First-principles data

| Formula | Space group | Case | experimental value | Theory | Volume [Å³ per atom] |
|---|---|---|---|---|---|
| Mg4Zn3O7 | R-3m | +2.4% biaxial strain in the (0001) plane | - | PBE | 10.2 |
| trigonal TiSSe | P3m1 | - | - | PBE+D3(BJ) | 19.3 |
| InP | - | (001)-plane biaxial strain: +1% | unstrained InP (F-43m): volume = 25.27 Å³/atom (diffraction) | PBEsol | 25.5 |
| orthorhombic SiO2 | Ima2 | - | SiO2 (P3121): volume = 12.58 Å³/atom (diffraction) | Tersoff (force field) | 18.8 |
| hexagonal ZrSiC2 | P6_3mc | (0001)-plane biaxial strain: +1.2% | - | PET-OMAD-S+D3(BJ) (machine-learned potential) | 13.2 |
| tetragonal ordered Zr0.25Ti0.75O2 | P-4m2 | - | - | rigid-ion Morse (force field) | 12.2 |
| Tl2ZnHfS4 | C2/m | - | - | PBE | 23.7 |
| Ag4CuAl5 | P-6m2 | -1.5% uniaxial strain along [0001] | - | PET-MAD-S 1.6 (machine-learned potential) | 15.9 |